B-Nb2O5 (C2/c), -1.5% uniaxial strain along [100], other dimensions held by GGA-PBEsol => ⟨d_NN⟩ 1.859 Å, shortest O–neighbor distance in the first coordination shell 1.804 Å, maximum first-shell bond length around oxygen 2.206 Å
MgGe₂O₃ (P4mm, tetragonal) by HSE06@PBE => computed smallest direct gap 2.399 eV
CdCuS₂ (P3m1, trigonal) by PET-OMat-S (machine-learned potential) => Hill shear modulus 14.33 GPa, Young's modulus (Voigt–Reuss–Hill average) 39.92 GPa, stiffness matrix element C11 78.29 GPa, stiffness matrix element C12 52.46 GPa, stiffness matrix element C13 46.32 GPa, stiffness matrix element C33 115.9 GPa
ordered Ge₂.₅Sn₀.₅N₄ (I4̄, tetragonal) by DFT-LDA (remark: doubtful) => direction-averaged hole mass m_h (harmonic mean) 1.512 m₀
Pt₃Cd₄ (C2/m, monoclinic), fixed Ni₃Cd₄ cell by GGA-PBE => density of states at the Fermi level 0.359 states/eV per atom
ordered Si₀.₅Ge₀.₂₅Sn₀.₂₅ (P4̄m2, tetragonal), -2% uniaxial strain parallel to [001] by DFT-LDA (remark: without LO-TO splitting) => ω_max(Γ) 377 cm-1
Nd₂V₂O₇ (Fd3̄m, cubic), -3% equibiaxial strain in (001) by GGA-PBEsol (remark: doubtful: the cells may be in different spin or electronic states, so their differences needn't come from the stated change) => D(E) averaged from about 0.4 eV below to about 0.4 eV above E_F 1.389 states/eV per atom, energy difference ΔE with respect to the unstrained lattice 28.51 meV atom⁻¹
NbN (niobium(III) nitride) (Fm3̄m, cubic) by PET-OMAD-S (machine-learned potential) => polycrystalline longitudinal sound velocity 8.242 km/s, transverse elastic wave velocity in the polycrystal 4.452 km/s, Debye temperature from elastic constants 675.7 K [lab value: Debye temperature = 363 K (calorimetric, heat capacity); NbN (hexagonal epsilon-NbN, P63/mmc): longitudinal speed of sound = 8.77 km/s (ceramic, 300 K, ultrasonic interferometry), transverse speed of sound = 4.91 km/s (ceramic, 300 K, ultrasonic interferometry)]
MoSeTe (P6̄m2, hexagonal), +1.5% shear, axes [112̄0] and [0001] by rVV10 => computed VBM–CBM gap 0.48 eV
Cu (copper) by DFT-LDA => ⟨d_NN⟩ 2.492 Å, cell length a 3.524 Å, Cu-site bond length averaged over the 12 nearest neighbours 2.492 Å [lab value: a = 3.615 Å (ccp)]
Na₂Hg₂CTe (P6̄m2, hexagonal) by MACE-MPA-0 (machine-learned potential) => V/N 24.9 Å³/atom
FeRu (Pm3̄m, cubic) by GGA-PBEsol => net magnetic moment μ 0.00 μ_B/atom
Ga₂AlInO₆ (R3, rhombohedral), -1% equibiaxial strain in (0001) by GGA-PBE => energy difference ΔE with respect to the unstrained lattice 3.039 meV atom⁻¹, mean biaxial stress (tension positive) -4.389 GPa
K₂TaNbO₆ (P4/mmm, tetragonal) by r²SCAN => transverse elastic wave velocity in the polycrystal 4.726 km/s, Debye temperature from elastic constants 667.2 K
Sb2SSeTe (R3m), +1.5% biaxial strain in the (0001) plane, other dimensions held by PBE+D3(BJ) => computed VBM–CBM gap 0.47 eV
Cr₆Cu₂CN (Fm3̄m, cubic) by GGA-PBE => D(E) averaged from about 0.2 eV below to about 0.2 eV above E_F 1.403 states/eV per atom
AlB₅N₆ (R32, rhombohedral) by PBE+D3(BJ) => cell length a 4.527 Å, lattice constant c 19.29 Å, ρ_calc 2.402 g/cm^3, ⟨d_NN⟩ 1.487 Å, shortest B–neighbor distance in the first coordination shell 1.412 Å, maximum first-shell bond length around boron 1.509 Å
W₂MoN₃ (P6̄m2, hexagonal) by GGA-PBE => frequency of the lowest Γ-point optical mode (negative values denote imaginary frequencies) 80.38 cm-1
GeBiSb₃S₇ (P3m1, trigonal) by GGA-PBE (remark: doubtful: it includes the strain energy of another functional's geometry) => ΔH_f -0.23 eV atom⁻¹
rhombohedral LaAlO3 (R-3c) by DFT-LDA (remark: doubtful: it includes the strain energy of another functional's geometry) => ΔH_f -3.66 eV atom⁻¹ [lab value: formation enthalpy = -1801.6 kJ/mol (perovskite, 298 K)]
Ca₄ZnO₅ (I4/mmm, tetragonal), +0.8% uniaxial strain parallel to [001] by GGA-PBE => energy difference ΔE with respect to the unstrained lattice 0.392 meV atom⁻¹, uniaxial stress (tension positive) 1.316 GPa
TaMoS₂Se₂ (P6̄m2, hexagonal), +3% uniaxial strain parallel to [11̄00] by PBE+D3(BJ) => D(E) averaged from about 0.2 eV below to about 0.2 eV above E_F 0.450 states/eV per atom, energy difference ΔE with respect to the unstrained lattice 9.085 meV atom⁻¹, uniaxial stress (tension positive) 5.011 GPa
NiNbMo2 (Fm-3m), on the lattice of TiNbMo2 by GGA-PBE => bulk modulus K 152 GPa
bcc calcium metal by GGA-PBEsol => ρ_calc 1.648 g/cm^3, ⟨d_NN⟩ 3.743 Å, cell length a 4.322 Å, minimum distance from Ca to any other atom 3.743 Å [lab value: density = 1.487 g/cm³ (bcc, 773 K), a = 4.48 Å (γ, bcc)]